crystal & symmetry & case & theory & remark & result & measured \\
\hline
Al2 B1 In1 N4 & No. 111 & +2% strain applied along the [001] axis & PBEsol on HSE06 bands+SOC & - & orientation-averaged electron mobility at 300 K 821.7 cm2/V·s; electron mobility μe in the loading direction at T = 300 K 648.9 cm2/V·s; average electron mobility perpendicular to the stress at 300 K 908.1 cm2/V·s; μh (300 K, directional average) 162.3 cm2/V·s; μh along the stress axis at 300 K 298.4 cm2/V·s; mean transverse hole mobility μh (⊥ loading axis, T = 300 K) 94.28 cm2/V·s & - \\
YAlN2 & P3m1 & -3% biaxial strain in the (0001) plane & PBEsol on HSE06 bands+SOC & - & orientation-averaged electron mobility at 300 K 316.7 cm2/V·s; mean mobility of electrons parallel to the strained plane at T = 300 K 315.2 cm2/V·s; cross-plane electron mobility (normal to the strained plane, 300 K) 319.9 cm2/V·s; μh (300 K, directional average) 33.20 cm2/V·s; average hole drift mobility in the plane of strain at 300 K 35.88 cm2/V·s; mobility of holes along the normal to the strained plane at T = 300 K 27.86 cm2/V·s & - \\
In1 P1 & - & - & PBEsol on HSE06 bands+SOC & - & orientation-averaged electron mobility at 300 K 3661 cm2/V·s; mean mobility of electrons parallel to the strained plane at T = 300 K 3661 cm2/V·s; cross-plane electron mobility (normal to the strained plane, 300 K) 3661 cm2/V·s; μh (300 K, directional average) 168.0 cm2/V·s; average hole drift mobility in the plane of strain at 300 K 168.0 cm2/V·s; mobility of holes along the normal to the strained plane at T = 300 K 168.0 cm2/V·s & electron mobility 4600 cm²/(V s) (sphalerite, 298 K), hole mobility 200 cm²/(V s) (300 K, handbook's upper value for pure samples) \\
Na2 Te1 & No. 225 & -0.8% strain applied along the [110] axis & PBEsol on HSE06 bands+SOC & - & orientation-averaged electron mobility at 300 K 130.4 cm2/V·s; electron mobility μe in the loading direction at T = 300 K 130.5 cm2/V·s; average electron mobility perpendicular to the stress at 300 K 130.3 cm2/V·s & - \\
ordered Sc0.5Al0.5N & No. 123 & -1% strain applied along the [110] axis & PBEsol on HSE06 bands+SOC & doubtful & orientation-averaged electron mobility at 300 K 338.0 cm2/V·s; electron mobility μe in the loading direction at T = 300 K 533.0 cm2/V·s; average electron mobility perpendicular to the stress at 300 K 240.4 cm2/V·s; μh (300 K, directional average) 251.7 cm2/V·s; μh along the stress axis at 300 K 392.1 cm2/V·s; mean transverse hole mobility μh (⊥ loading axis, T = 300 K) 181.5 cm2/V·s & - \\
B2 N1 P1 & No. 156 & - & PBEsol on HSE06 bands+SOC & doubtful & orientation-averaged electron mobility at 300 K 472.3 cm2/V·s; electron mobility perpendicular to the c axis at 300 K 356.9 cm2/V·s; electron mobility along the c axis at 300 K 703.2 cm2/V·s; μh (300 K, directional average) 454.2 cm2/V·s; μh (⊥ c, 300 K) 533.0 cm2/V·s; hole mobility μh along [001] at 300 K 296.6 cm2/V·s & - \\
ordered Sc0.25In0.25Al0.5N & No. 160 & - & PBEsol on HSE06 bands+SOC & - & orientation-averaged electron mobility at 300 K 150.1 cm2/V·s; electron mobility perpendicular to the c axis at 300 K 164.9 cm2/V·s; electron mobility along the c axis at 300 K 120.5 cm2/V·s; μh (300 K, directional average) 91.47 cm2/V·s; μh (⊥ c, 300 K) 41.94 cm2/V·s; hole mobility μh along [001] at 300 K 190.5 cm2/V·s & - \\
MgGeN2 & R3m & -2.4% biaxial strain in the (0001) plane & PBEsol on HSE06 bands+SOC & - & orientation-averaged electron mobility at 300 K 764.3 cm2/V·s; mean mobility of electrons parallel to the strained plane at T = 300 K 822.0 cm2/V·s; cross-plane electron mobility (normal to the strained plane, 300 K) 648.9 cm2/V·s & - \\